## CdP2 (I4122, No. 98)
r²SCAN results
cell volume per atom: 22 A^3/atom
experiment: CdP2 (Pna21): volume 23.07 Å³/atom (diffraction)

## rock-salt InSe (Fm-3m, No. 225)
r²SCAN results
cell volume per atom: 25 A^3/atom

## HgSiF6 (R-3, No. 148)
PBEsol+D3 results
average electron effective mass: 0.58 m_e

## In2Sn (P63/mmc, No. 194)
MACE-MPA-0 (machine-learned potential) results
remark: without LO-TO splitting
highest-frequency Γ mode without LO–TO splitting: 108 cm⁻¹

## ZnTe (F-43m, No. 216)
AFQMC results
bulk elastic modulus: 51 GPa
experiment: bulk modulus 51 GPa

## ordered Mg0.5Zn0.5Te (Pmc21, No. 26), (100) plane strained biaxially by -1.2%
r²SCAN results
strain energy E_s: 2.123 meV per atom
mean in-plane stress (negative in compression): -0.906 GPa

## Sc2Co3Ir3B4 (Cmmm)
r²SCAN results
mass density: 10.58 g/cm3
avg. NN distance r_NN: 2.241 Å
a-axis lattice constant: 5.208 Å
b-axis length: 8.837 Å
c: 6.046 Å
mean Ir–neighbor distance (4 nearest neighbors): 2.132 Å

## SrHg2Mg2 (I4/mmm)
MS-PBEl results
DOS near E_F (about ±0.2 eV): 0.540 states/eV per atom

## AlPSiS (P3m1, No. 156)
rev-vdW-DF2 results
remark: without LO-TO splitting
highest-frequency Γ mode without LO–TO splitting: 518 cm⁻¹

## blue gold (AuIn2), [111] axis strained uniaxially by +1.6%
PBEsol+SOC results
cell volume per atom: 23 A^3/atom
experiment: unstrained AuIn2 (Fm-3m): volume 22.91 Å³/atom (diffraction)

## ordered Sn2Te2.5S0.5 (C2/m, No. 12)
rVV10 results
bulk elastic modulus: 37 GPa

## InGaCdO4 (R3m, No. 160), constrained to the InGaZnO4 lattice
DD-RSH-CAM results
theoretical minimum direct band gap: 3.771 eV

## LaAu2Cd (Fm-3m)
PET-OMat-S (machine-learned potential) results
cell volume per atom: 24 A^3/atom

## SrAu4P2 (R-3m)
PET-OMat-S (machine-learned potential) results
heat of formation: -0.3 eV atom⁻¹

## Ba2WO5 (Pnma), +3% uniaxial strain along [001]
PBEsol results
cell volume per atom: 15 A^3/atom

## ordered Mg0.75Zn0.25O (Pmmm, No. 47)
PET-OMAD-S+D3(BJ) (machine-learned potential) results
cell volume per atom: 9 A^3/atom